Computed values

V2MoS6 (No. 187) / sX-LDA / max. atomic spin moment m_s: 1.607 μB
CsTiI3 (No. 194) / HSE06 / max. atomic spin moment m_s: 1.546 μB
BaVAs2O8 (No. 12), 5 GPa / HSE06 / max. atomic spin moment m_s: 0.980 μB
Hf2TiVO8 (No. 25), 4.5 GPa / LDA+U / max. atomic spin moment m_s: 0.989 μB
double perovskite Ca2CoTeO6, ferromagnetic / r²SCAN / max. atomic spin moment m_s: 2.680 μB [experimental value: Ca2CoTeO6 (P21/c): ordered moment 2.37 μB (for Co, 2.2 K, neutron powder diffraction)]
SrMnSb2 (P4/nmm), -0.75% biaxial strain in the (001) plane / SCAN+rVV10 / max. atomic spin moment m_s: 4.070 μB / E_strain: 1.182 meV atom⁻¹ / mean in-plane stress σ_∥ (positive = tensile): -0.956 GPa [experimental value: unstrained SrMnSb2 (orthorhombic Pnma): ordered moment 3.8 μB (for Mn, neutron diffraction)]
CaFe3O4 (Pm-3m), spins up-up-down / HSE06 / max. atomic spin moment m_s: 3.524 μB / ΔE vs. the FM-start solution: -4.967 meV per Fe atom
C14H16Cu2N8S4 (No. 2), 0.5 GPa / LDA / max. atomic spin moment m_s: 0.413 μB
layered lithium chromium oxide (No. 166), [0001] axis strained uniaxially by +1.6% / WC (remark: not the ground state) / max. atomic spin moment m_s: 2.600 μB [experimental value: unstrained LiCrO2 (R-3m): ordered moment 2.68 μB (for Cr, give or take 0.13)]
CuMoF6 (R-3) / HSE06 (remark: doubtful) / max. atomic spin moment m_s: 1.640 μB
EuAgTeF (No. 129), [110] axis strained uniaxially by +1.5% / GGA-PBEsol / max. atomic spin moment m_s: 6.641 μB / E_strain: 0.757 meV atom⁻¹ / uniaxial stress σ (positive in tension): 0.860 GPa
Na2FeBr4 (Cmmm), spins up-up-down / BLYP / max. atomic spin moment m_s: 3.444 μB
LuVNO (No. 123) / TPSS / max. atomic spin moment m_s: 2.255 μB
CdCo3V4O12 (No. 204) / r²SCAN / max. atomic spin moment m_s: 2.475 μB
triuranium octaoxide (No. 65), relaxed from C222 / PBEsol+U+SOC / max. atomic spin moment m_s: 0.802 μB / highest atom-resolved orbital moment m_L in absolute value: 1.272 μB
CsGdO2 (No. 194), ε_biax = +4.5% in the (0001) plane / PBEsol+SOC / max. atomic spin moment m_s: 6.730 μB / highest atom-resolved orbital moment m_L in absolute value: 0.024 μB
oxygen (No. 136) / HSE06+D3 / max. atomic spin moment m_s: 0.830 μB / median optical transition energy: 16.93 eV
Rb3NiO2 (P42/mnm) / r2SCAN-L / max. atomic spin moment m_s: 0.789 μB
Ba3IrO6 (Fm-3m) / r²SCAN / max. atomic spin moment m_s: 1.684 μB
Cr3As2O8 (No. 2), constrained to the Cu3As2O8 lattice / r2SCAN+rVV10 / max. atomic spin moment m_s: 3.237 μB
Sr2LuFeO6 (No. 225), ε_biax = +1% in the (001) plane / r²SCAN (remark: not the ground state) / max. atomic spin moment m_s: 2.581 μB / E_strain: 2.375 meV atom⁻¹ / mean in-plane stress σ_∥ (positive = tensile): 3.298 GPa
BaFeS2O8 (P-3m1), +1.5% uniaxial strain along [0001] / r2SCAN0 / max. atomic spin moment m_s: 3.679 μB
ErPt2Zn3 (No. 191) / PBEsol+SOC / max. atomic spin moment m_s: 2.390 μB / highest atom-resolved orbital moment m_L in absolute value: 3.922 μB
MnC18N5H16O4 (P-1), +3% uniaxial strain along [001] / r²SCAN / max. atomic spin moment m_s: 3.645 μB